Benchmark for C5H8AgBrN2 (C2/m)

Volume
- calculated, r²SCAN+rVV10: 10.8 Å³/atom
- experiment: 11.50 Å³/atom (293 K, diffraction)